Computed values

We ran r2SCAN on orthorhombic Ni3 Pt1 Si4 (space group Cmc21) and found that its lattice parameter a is 6.771 Å, its cell length b is 11.44 Å, its unit-cell edge length c is 5.269 Å, its mass per unit volume is 7.867 g/cm^3, its avg. NN distance rNN is 2.302 Å and its shortest Pt nearest-neighbour distance is 2.372 Å.

When orthorhombic Co6 Ta1 W1 (space group Pmm2) ((001) biaxial strain, ε = +1%) is calculated with PBEsol, the lattice parameter a is 4.096 Å, the cell length b is 5.132 Å, the unit-cell edge length c is 4.402 Å, the mass per unit volume is 12.89 g/cm^3, the avg. NN distance rNN is 2.478 Å and the shortest W nearest-neighbour distance is 2.521 Å.

We ran PBEsol on rhombohedral Na2 O6 Te1 Zr1 (space group R-3) and found that its lattice parameter a is 5.535 Å, its unit-cell edge length c is 13.66 Å, its mass per unit volume is 4.961 g/cm^3 and its avg. NN distance rNN is 2.032 Å.

When ZrGe (space group Pnma) (-2.25% biaxial strain in the (001) plane) is calculated with r2SCAN, the lattice parameter a is 6.940 Å, the cell length b is 3.826 Å, the unit-cell edge length c is 5.480 Å, the mass per unit volume is 7.479 g/cm^3, the avg. NN distance rNN is 2.663 Å and the shortest Ge nearest-neighbour distance is 2.605 Å.

Experiment gives Ag1 Ga1 Se4 Zn2 (I-42m) a = 5.724, c = 11.337 Å (polycrystal, powder X-ray diffraction). We ran r2SCAN on tetragonal Ag1 Ga1 Se4 Zn2 (space group I-42m) and found that its lattice parameter a is 5.824 Å, its unit-cell edge length c is 11.22 Å, its mass per unit volume is 5.448 g/cm^3 and its avg. NN distance rNN is 2.455 Å.

When monoclinic Ag1 Ge2 Te3 (space group C2/c) ((010) biaxial strain, ε = +2%) is calculated with r2SCAN, the lattice parameter a is 7.380 Å, the cell length b is 12.29 Å, the unit-cell edge length c is 7.365 Å, the mass per unit volume is 6.716 g/cm^3, the avg. NN distance rNN is 2.910 Å and the shortest Ge nearest-neighbour distance is 2.895 Å.

When CoCuInSb (space group P2/m) (-0.8% uniaxial strain along [010]) is calculated with r2SCAN, the lattice parameter a is 5.043 Å, the cell length b is 3.935 Å, the unit-cell edge length c is 7.069 Å, the mass per unit volume is 8.507 g/cm^3, the avg. NN distance rNN is 2.553 Å and the shortest Cu nearest-neighbour distance is 2.521 Å.

We ran PBEsol on orthorhombic Ga2 Ni1 O4 (space group Imma) and found that its lattice parameter a is 5.775 Å, its cell length b is 5.915 Å, its unit-cell edge length c is 8.250 Å, its mass per unit volume is 6.179 g/cm^3 and its avg. NN distance rNN is 1.912 Å.